C6H6N2O2 (Pna21): theory against experiment

Volume. Calculations give 9.201 Å³/atom with HSE06+D3, 9.114 Å³/atom with r2SCAN+D3(BJ)-ATM, 9.003 Å³/atom with PET-OMat-S+D3(BJ) (machine-learned potential), 9.128 Å³/atom with rVV10 and 9.029 Å³/atom with r2SCAN+D3(BJ). Experiment gives 9.22 Å³/atom (100 K, diffraction).